Measurements on bulk SiO2 (P42/mnm) find an optical gap of 8.75 eV (single crystal, 290 K, optical absorption threshold). With r²SCAN0+D4, we obtain for α-quartz silica (0001) (slab thickness = 16.3 Å) a calculated smallest direct gap of 6.755 eV.
With WC, we obtain for MnZn (1 1 0) in #221 (slab thickness = 17.0 Å) (remark: not the ground state) a magnetic moment of 1.56 μB per atom.
With revPBE, we obtain for MnCoPtNi in Imma a density of states within about 0.4 eV of the Fermi level of 1.127 states/eV per atom, a spin polarisation near the Fermi level of 4.76 % and a largest spin moment on one atom of 2.992 μB.
With PW91, we obtain for the F_H defect in cubic lutetium dihydride (1 in every 16 substituted) a density of states within about 0.4 eV of the Fermi level of 0.210 states/eV per atom.
With SCAN, we obtain for Sn2Si2SO7 in Cm an electron effective mass of 0.33 electron masses.
With PET-MAD-S 1.6 (machine-learned potential), we obtain for rock-salt lead selenide (1 1 0) in #225 (slab thickness = 4.3 Å) a surface energy of 0.22 J/m².
With GGA-PBEsol, we obtain for Co4SbAs3S4 in #146 a formation energy of -0.52 eV per atom.
With optB88-vdW, we obtain for a neutral Ge vacancy (site 2 of 3) in Si5C2Ge3 in Cm (30-atom cell) a density of states within about 0.4 eV of the Fermi level of 0.163 states/eV per atom.
With LDA, we obtain for L11 NiCu (10-10) (slab thickness = 5.6 Å) a density of states within about 0.2 eV of the Fermi level of 1.299 states/eV per atom.
Calculations on tetragonal silicon disulfide (1 1 0) (slab thickness = 10.0 Å) with PET-OMat-S+D3(BJ) (machine-learned potential) yield a surface energy of 0.77 J/m².
With rev-vdW-DF2, we obtain for GeGaSbTe4 in #160 a formation energy of -0.13 eV per atom.
With PET-OMat-S (machine-learned potential), we obtain for Pt4Si3Ge in Pm a volume of 15.7 Å³ per atom.
With GGA-PBEsol, we obtain for B substituting for S in Ni2SeS in P3m1 (1 in 9) a lattice constant a of 3.484 Å, a lattice constant c of 5.167 Å, a mean distance from the doped site to its 6 nearest neighbours of 2.001 Å and a change in volume per atom of -1.297 %.
Calculations on CsCl-type SiCo with GGA-PBE yield a largest spin moment on one atom of 0.622 μB.
Measurements on Hf0.5Ti0.5O2 (orthorhombic, Pbcn) find an optical gap of 3.42 eV (film, annealed, indirect allowed transition, XPS Hf:Ti 0.38:0.62, optical absorption). With GGA-PBE, we obtain for ordered Hf0.5Ti0.5O2 in #47 a calculated band gap of 1.86 eV.
With GGA-PBEsol, we obtain for the neutral V_O defect (site 1 of 7) in Mg2Zn5O7 in #160 (42-atom supercell) a calculated widest gap near the Fermi level of 0.625 eV and a calculated gap between filled and empty levels of 0.625 eV.
With GGA-PBE, we obtain for TiIrSi2 (0 1 0) in #11 (slab thickness = 8.0 Å) a work function of 4.60 eV.
With PW91, we obtain for TaW2 (0 0 1) in #69 (slab thickness = 6.8 Å) a density of states within about 0.2 eV of the Fermi level of 0.934 states/eV per atom.
Calculations on ordered In0.5AlGa0.5O3 in #146 with PBEsol+D3(BJ) (remark: doubtful) yield a hole mass (harmonic mean over directions) of 2.086 m_e.
With rev-vdW-DF2, we obtain for the Sb_Si defect in LaRu2Si2 in #139 (x_Sb = 10%) a density of states within about 0.4 eV of the Fermi level of 0.470 states/eV per atom.
Calculations on LaRhGe3 in #107 with MACE-MPA-0 (machine-learned potential) yield a volume of 20.3 Å³ per atom.
Calculations on the N_O defect in CuO (cupric oxide) in #186 (1 in every 18 substituted) with GGA-PBEsol yield a lattice constant a of 3.074 Å, a lattice constant c of 5.349 Å, a mean distance from the doped site to its 4 nearest neighbours of 1.830 Å and a change in volume per atom of -0.236 %.
With SCAN, we obtain for Cd2HgZnSe4 in P3m1 a calculated widest gap near the Fermi level of 0.307 eV and a calculated gap between filled and empty levels of 0.307 eV.
With PBE+D3(BJ), we obtain for Cd substituting for Li (site 1 of 2) in Li4NaF5 in I4/mmm (1 in 20) (remark: doubtful: it includes the strain energy of another functional's geometry) a substitution energy of 5.65 eV.